First-principles data

## TiCoNiCu (space group No. 47)
PBEsol results
lattice constant a: 3.337 Å
lattice constant b: 3.616 Å
lattice constant c: 3.791 Å
density: 8.314 g/cm³
mean distance to the nearest neighbour: 2.460 Å

## LaLuCu2O5 (space group No. 8), under uniaxial strain of +1.2% in the [010] direction
r2SCAN results
lattice constant a: 12.66 Å
lattice constant b: 3.997 Å
lattice constant c: 4.957 Å
density: 7.421 g/cm³
mean distance to the nearest neighbour: 1.996 Å
shortest distance from Lu to its first shell of neighbours: 2.212 Å

## zinc-blende BeS (space group No. 216), biaxially strained by +0.75% in the (111) plane
HSE06 results
lattice constant a: 4.871 Å
density: 2.361 g/cm³
mean distance to the nearest neighbour: 2.100 Å
shortest distance from S to its first shell of neighbours: 2.100 Å
longest distance from S to its first shell of neighbours: 2.112 Å
strain normal to the (111) plane: -0.278 %
experiment: unstrained BeS (cubic, F-43m): density 2.36 g/cm³ (298 K); unstrained BeS (sphalerite, F-43m): a = 4.865 Å (298 K)

## B19 MoIr (space group Pmma)
r2SCAN results
lattice constant a: 4.433 Å
lattice constant b: 2.763 Å
lattice constant c: 4.831 Å
density: 16.17 g/cm³
mean distance to the nearest neighbour: 2.716 Å
shortest distance from Ir to another atom: 2.716 Å
experiment: a = 4.429, b = 2.752, c = 4.804 Å (polycrystal, X-ray powder diffraction, on the paper's own axes)

## PbSnSeTe (space group No. 38)
r2SCAN+rVV10 results
lattice constant a: 4.468 Å
lattice constant b: 4.398 Å
lattice constant c: 12.17 Å
density: 7.395 g/cm³
mean distance to the nearest neighbour: 2.860 Å

## C2H2N4O12 (space group No. 14), biaxially strained by +2.4% in the (010) plane
r2SCAN+D3(BJ) results
lattice constant a: 7.790 Å
lattice constant b: 7.180 Å
lattice constant c: 8.384 Å
density: 1.960 g/cm³
mean distance to the nearest neighbour: 1.214 Å
shortest distance from O to its first shell of neighbours: 1.188 Å
experiment: C2H2N4O12 (P21/c): a = 7.549, b = 7.3, c = 8.376 Å (single crystal, 173 K, single-crystal X-ray diffraction, on the paper's own axes)

## Ba2Au2Zn (space group No. 12), biaxially strained by -0.8% in the (001) plane
r2SCAN results
lattice constant a: 12.06 Å
lattice constant b: 4.534 Å
lattice constant c: 12.33 Å
density: 8.044 g/cm³
mean distance to the nearest neighbour: 2.957 Å
shortest distance from Ba to its first shell of neighbours: 3.413 Å

## Y7In2Se3 (space group No. 12), biaxially strained by -1.5% in the (001) plane
r2SCAN results
lattice constant a: 6.565 Å
lattice constant b: 11.36 Å
lattice constant c: 8.901 Å
density: 5.618 g/cm³
mean distance to the nearest neighbour: 2.925 Å
shortest distance from Se to its first shell of neighbours: 2.804 Å

## Ti3MnPd4 (space group No. 123), biaxially strained by -2.4% in the (001) plane
r2SCAN results
lattice constant a: 3.034 Å
lattice constant c: 12.71 Å
density: 8.865 g/cm³
mean distance to the nearest neighbour: 2.606 Å
shortest distance from Pd to its first shell of neighbours: 2.620 Å
longest distance from Pd to its first shell of neighbours: 3.413 Å

## ScFe5 (space group No. 191)
r2SCAN results
lattice constant a: 4.933 Å
density: 6.429 g/cm³
mean distance to the nearest neighbour: 2.512 Å
shortest distance from Fe to its first shell of neighbours: 2.444 Å
longest distance from Fe to its first shell of neighbours: 2.466 Å

## Zr3Pd4Si4 (space group Immm)
r2SCAN results
lattice constant a: 3.990 Å
lattice constant b: 6.781 Å
lattice constant c: 13.12 Å
density: 7.591 g/cm³
mean distance to the nearest neighbour: 2.537 Å

## WNb2S6 (space group No. 187), pressurized to 1.5 GPa
r2SCAN+D3(BJ) results
lattice constant a: 3.258 Å
lattice constant c: 18.31 Å
density: 5.546 g/cm³
mean distance to the nearest neighbour: 2.439 Å
shortest distance from S to its first shell of neighbours: 2.422 Å
longest distance from S to its first shell of neighbours: 2.455 Å

## AuCl3 (space group No. 14)
r2SCAN+D3(BJ) results
lattice constant a: 6.457 Å
lattice constant b: 10.98 Å
lattice constant c: 6.326 Å
density: 4.865 g/cm³
mean distance to the nearest neighbour: 2.283 Å
β of the conventional cell: 112.5 °
experiment: a = 6.57, b = 11.04, c = 6.44 Å (X-ray cell quoted from Acta Cryst. 11, on the paper's own axes), density 4.7 g/cm³

## RuFeP4 (space group P2/m)
HSE06 results
lattice constant a: 4.989 Å
lattice constant b: 2.782 Å
lattice constant c: 5.754 Å
density: 5.839 g/cm³
mean distance to the nearest neighbour: 2.243 Å
β of the conventional cell: 90.20 °

## PX-phase PbTiO3 (space group No. 87), pressurized to 5 GPa
r2SCAN results
lattice constant a: 12.07 Å
lattice constant c: 3.780 Å
density: 7.308 g/cm³
mean distance to the nearest neighbour: 1.910 Å
experiment: PbTiO3 (macedonite, tetragonal perovskite, P4mm) at ambient pressure: density 7.82 g/cm³; PbTiO3 (I4/m) at ambient pressure: a = 12.385, c = 3.82 Å (293 K, diffraction)

## Cu3AuSn6 (space group R-3m), -3% uniaxial strain along [0001]
r2SCAN results
lattice constant a: 4.451 Å
lattice constant c: 37.30 Å
density: 8.564 g/cm³
mean distance to the nearest neighbour: 2.699 Å
shortest distance from Au to its first shell of neighbours: 2.598 Å
longest distance from Au to its first shell of neighbours: 2.897 Å

## H6InGaN2F6 (space group Cm)
r2SCAN results
lattice constant a: 9.738 Å
lattice constant b: 5.692 Å
lattice constant c: 5.700 Å
density: 3.496 g/cm³
mean distance to the nearest neighbour: 1.471 Å
β of the conventional cell: 90.68 °

## scheelite-type ScVO4 (space group No. 88)
HSE06 results
lattice constant a: 4.848 Å
lattice constant c: 10.65 Å
density: 4.241 g/cm³
mean distance to the nearest neighbour: 1.797 Å
shortest distance from O to its first shell of neighbours: 1.717 Å
longest distance from O to its first shell of neighbours: 1.717 Å
experiment: ScVO4 (I41/amd): density 3600 kg/m³

## LaYGeN2O2 (space group No. 156)
r2SCAN results
lattice constant a: 3.864 Å
lattice constant c: 9.195 Å
density: 5.035 g/cm³
mean distance to the nearest neighbour: 2.031 Å

## TiNbMo5 (space group No. 42), under uniaxial strain of -0.5% in the [010] direction
r2SCAN results
lattice constant a: 3.173 Å
lattice constant b: 4.498 Å
lattice constant c: 31.51 Å
density: 9.165 g/cm³
mean distance to the nearest neighbour: 2.718 Å
shortest distance from Ti to its first shell of neighbours: 2.731 Å

## SiSn (space group No. 82), biaxially strained by -0.8% in the (001) plane
HSE06 results
lattice constant a: 9.371 Å
lattice constant c: 6.024 Å
density: 4.608 g/cm³
mean distance to the nearest neighbour: 2.503 Å
shortest distance from Sn to its first shell of neighbours: 2.591 Å
longest distance from Sn to its first shell of neighbours: 2.776 Å

## VHfCN (space group R3m)
PBEsol results
lattice constant a: 3.076 Å
lattice constant c: 14.93 Å
density: 10.40 g/cm³
mean distance to the nearest neighbour: 2.136 Å

## Al5PAs4 (space group No. 166), under uniaxial strain of +3.6% in the [0001] direction
r2SCAN results
lattice constant a: 3.645 Å
lattice constant c: 47.11 Å
density: 4.278 g/cm³
mean distance to the nearest neighbour: 2.608 Å
shortest distance from As to its first shell of neighbours: 2.625 Å
longest distance from As to its first shell of neighbours: 2.667 Å

## Ba2Bi2O7 (space group No. 12), biaxially strained by -3.6% in the (010) plane
r2SCAN results
lattice constant a: 7.076 Å
lattice constant b: 11.94 Å
lattice constant c: 5.639 Å
density: 5.766 g/cm³
mean distance to the nearest neighbour: 2.112 Å
shortest distance from Ba to its first shell of neighbours: 2.576 Å